With r2SCAN meta-GGA, we obtain for the CaHf₂N₃(101̄) surface (space group C2/m, no. 12) a surface formation energy of 1.30 J m⁻². With HSE06 with independent particles, at long wavelengths, we obtain for mercuric sulfide (space group P3₁21, no. 152) (wavelength: 193) a static refractive index (HSE06, independent-particle approximation) of 2.37 and a Δn(ω→0) (IPA on HSE06 bands) of 0.204. As measured, it has a refractive index of 2.854 (cinnabar, at 589 nm) and a size of the birefringence of 0.351 (cinnabar, single crystal, at 589 nm). Calculations on AlTi₂O₄ (space group Fd3̄m, no. 227) (wavelength: 633, thickness: 10) with DFT (PBEsol) yield a reflectance difference between polarizations at 633 nm of 0 points, an average C_abs/V of a small sphere in water (λ = 400–700 nm) of 43.3 μm² per μm³, an average C_abs/V of a small sphere in water (λ = 700–1350 nm) of 14.6 μm² per μm³ and an imaginary part of the interband dielectric function averaged over 800–2500 nm of 16.5. Calculations on Zr2OsPtSb2 (space group I-42d) with r2SCAN meta-GGA yield a bulk modulus B0 of 154 GPa. With HSE06 hybrid DFT, we obtain for Ag₃HgVO₄ (space group R3m, no. 160) a valence-band Nv*K* at the HSE06 level of 4.8, a mh* in the lightest direction (HSE06) of 0.90 m₀, a HSE06 hole effective mass along the heaviest direction of 7.25 m₀, a HSE06 minimum direct VB1–VB2 splitting near the VBM of 0.07 eV, an assured hole Fermi surface complexity factor (HSE06) of 4.8 and an assured HSE06 hole DOS effective mass of 5.44 m₀. Calculations on MgGeSe₃ (space group Pm, no. 6) with HSE06 hybrid DFT yield a calculated bandgap energy of 1.55 eV. With r2SCAN meta-GGA, we obtain for anatase hafnia a V/N of 14.0 Å³ per atom. In the lab, HfO2 (P21/c) shows a volume of 11.53 Å³/atom (diffraction). Calculations on skutterudite Sn₃Ir₂Te₃ (space group R3̄, no. 148) with r2SCAN meta-GGA yield a V/N of 26.0 Å³ per atom. Calculations on Ga3AlSe4 (space group P3m1) with Meep, on r²SCAN with the gap of HSE06 yield a wire-grid PER at 248 nm of 47.3 dB and a 248 nm transmittance as a wire-grid polarizer of 31 %. With r²SCAN+rVV10, from the Fermi surface, we obtain for Ba4Pd (space group I4/mmm) a directionally averaged Drude plasma energy of 2.02 eV. With r²SCAN+rVV10, we obtain for Si3As4O12 (space group C2) a crystal density of 3.49 g/cm³ and a formation energy with respect to competing phases of 40 meV/atom. Calculations on ordered Ga₀.₇₅Al₀.₂₅P (space group I4̄2m, no. 121) with HSE06 hybrid DFT yield a V/N of 20.4 Å³ per atom.